First-principles data

NiInCu (I4mm) (under 3 GPa) was studied in PBEsol, where its calculated electronic band gap equals 0.00 eV.
Within PBE, ordered Hf0.75Ti0.25B (Cmmm) (in the unit cell of Hf3TiC4) is found to have a calculated electronic band gap of 0.00 eV.
cubic SrTiO3 (Pm-3m) was studied in WC, where its calculated electronic band gap equals 1.85 eV. Experiment gives it a band gap of 3.25 eV (perovskite, indirect).
beta-K2Hg3Ge2S8 was studied in PBE0@PBE, where its calculated electronic band gap equals 3.10 eV. When it is measured, the optical gap is 2.7 eV (at an unstated temperature).
Within HSE06@PBE, ordered Ge0.25Si0.75O2 (C2) is found to have a calculated electronic band gap of 6.73 eV.
Within LDA+U, AgCrSSe (R3m) (uniaxially strained by +1.5% along [0001]) is found to have a calculated electronic band gap of 0.28 eV.
Within PBE, WZ GaAs is found to have a calculated electronic band gap of 0.15 eV. As measured, GaAs (F-43m) has a band gap of 1.42 eV (298 K, direct).
ordered Sr0.5Ca0.5RuO3 (I-42m) (uniaxially strained by -1% along [100]) was studied in r2SCAN, where its calculated electronic band gap equals 0.00 eV.
Within HSE06@PBE, Ag2CO3 (C2/m) (in the unit cell of Na2CO3) is found to have a calculated electronic band gap of 2.20 eV. Experiment gives unstrained Ag2CO3 (monoclinic, P21/m) a band gap of 2.5 eV.
NaLaTi2O6 (Fm-3m) (in the unit cell of NaLaHf2O6) was studied in HSE06, where its calculated electronic band gap equals 2.83 eV.
Within PBE, RbTaF3 (Pm-3m) (remark: doubtful: a missing or small moment may come from starting with too little spin, or none) is found to have a calculated electronic band gap of 0.00 eV.
Within PBE0@PBE, cotunnite (PbCl2) (Pnma) ((001) biaxial strain, ε = +3%) is found to have a calculated electronic band gap of 5.42 eV. As measured, unstrained PbCl2 (orthorhombic, Pnma) has a band gap of 4.86 eV (5 K, from n=1 and n=2 excitons, assumed hydrogenic, exciton series).
ordered AlTe0.25Se0.5S0.25 (P3) ((0001) biaxial strain, ε = +1%) was studied in HSE06@PBE, where its calculated electronic band gap equals 1.72 eV.
ordered ZrS1.5Se0.5 (P3m1) was studied in B3LYP, where its calculated electronic band gap equals 1.65 eV.
A nanosheet of Au2Te2Se was studied in HSE06, where its calculated electronic band gap equals 0.00 eV.
HfSnGe2O8 (I-4) (-1.6% uniaxial strain along [001]) was studied in HSE06@PBE, where its calculated electronic band gap equals 4.28 eV.